At the rigid-ion Morse (force field) level, SnGe2SiO8 (No. 12) (-3% biaxial strain parallel to (001)) shows a cell volume per atom of 9 Å3/atom.

According to LDA, GePbCSn (No. 115) has a cell volume per atom of 22 Å3/atom.

At the r²SCAN level, Ni2AsBr (P-6m2) shows a cell volume per atom of 16 Å3/atom.

At the GGA-PBEsol level, InGa3Sb3As (No. 38) shows a cell volume per atom of 29 Å3/atom.

According to PET-OMAD-S (machine-learned potential), Cu6Ir3Pt (No. 187) has a cell volume per atom of 13 Å3/atom.

According to PET-MAD-S 1.6+D3(BJ) (machine-learned potential), Zr3TiS4Se4 (No. 156) has a cell volume per atom of 23 Å3/atom.

At the GGA-PBE level, Ba2ZnBi2 (No. 72) (-3% biaxial strain parallel to (010)) shows a cell volume per atom of 37 Å3/atom. Experimentally, unstrained Ba2ZnBi2 (Ibam) has a volume of 36.96 Å³/atom (200 K, diffraction).

According to GGA-PBEsol, K4HgCS (No. 160) (+2% biaxial strain parallel to (0001)) has a cell volume per atom of 31 Å3/atom.

According to PBE+U, EuZn3Al7 (R-3c) has a cell volume per atom of 18 Å3/atom.

At the PBE+D3(BJ) level, AlBNAs (No. 187) shows a cell volume per atom of 15 Å3/atom.

According to GGA-PBE, Sc2CuSiN4 (P-6m2) has a cell volume per atom of 12 Å3/atom.

According to GGA-PBEsol, AuPd4 (R-3m) has a cell volume per atom of 15 Å3/atom.

At the GGA-PBE level, PtGe2 (No. 58) (-0.5% biaxial strain parallel to (100)) shows a cell volume per atom of 18 Å3/atom. When unstrained PtGe2 (Pnnm) is measured, the volume is 17.39 Å³/atom (diffraction).

According to AM05, B1 NaBr has a cell volume per atom of 27 Å3/atom. Experimentally, it has a volume of 26.65 Å³/atom (305 K, diffraction).

At the MACE-MPA-0 (machine-learned potential) level, InGaO3 (No. 146) shows a cell volume per atom of 12 Å3/atom. As measured, InGaO3 (P63/mmc) has a volume of 11.42 Å³/atom (diffraction).

At the PET-OMat-S (machine-learned potential) level, GeZrCSn (No. 156) shows a cell volume per atom of 20 Å3/atom.

At the LDA level, Ag (Fm-3m) shows a cell volume per atom of 16 Å3/atom. Measurements on it find a volume of 17.06 Å³/atom (diffraction).

At the PET-OMAD-S (machine-learned potential) level, KLaTi2O6 (No. 123) (+1% biaxial strain parallel to (001)) shows a cell volume per atom of 12 Å3/atom.

At the LDA level, AlP (No. 187) shows a cell volume per atom of 16 Å3/atom.

According to WC, Na2MgSn (No. 194) (+1% uniaxial strain parallel to [0001]) has a cell volume per atom of 28 Å3/atom. As measured, unstrained Na2MgSn (P63/mmc) has a volume of 27.85 Å³/atom (293 K, diffraction).

According to PET-OMAD-S (machine-learned potential), RuPdGe2 (Pmc21) has a cell volume per atom of 15 Å3/atom.

At the revPBE level, InGa4N5 (No. 119) shows a cell volume per atom of 13 Å3/atom.

According to MACE-MPA-0 (machine-learned potential), SnGeTi2O8 (No. 47) has a cell volume per atom of 11 Å3/atom.

According to MACE-MPA-0 (machine-learned potential), BiRuO3 (No. 161) has a cell volume per atom of 13 Å3/atom.

According to r²SCAN, La3AgSiS7 (No. 173) has a cell volume per atom of 23 Å3/atom. Experimentally, La3AgSiS7 (P63) has a volume of 22.67 Å³/atom (293 K, diffraction).

According to GGA-PBEsol, InAl2 (I4/mmm) (at 4 GPa) has a cell volume per atom of 18 Å3/atom.

According to r²SCAN, ZrSi4GeN8 (No. 82) (+0.8% biaxial strain parallel to (001)) has a cell volume per atom of 11 Å3/atom.

According to GGA-PBEsol, Hf2Ti2TaN5 (No. 44) has a cell volume per atom of 10 Å3/atom.

According to GGA-PBE, LaTiO3 (No. 156) has a cell volume per atom of 14 Å3/atom. Experiment gives LaTiO3 (Pm-3m) a volume of 12.05 Å³/atom (diffraction).

According to rigid-ion Morse (force field), SnSi2O6 (C2) (-2% uniaxial strain along [001]) has a cell volume per atom of 15 Å3/atom.

At the GGA-PBEsol level, Hg5SSe4 (No. 160) (-1% uniaxial strain parallel to [0001]) shows a cell volume per atom of 28 Å3/atom.

At the PET-MAD-S 1.6+D3(BJ) (machine-learned potential) level, PbSrF2I2 (No. 166) shows a cell volume per atom of 29 Å3/atom.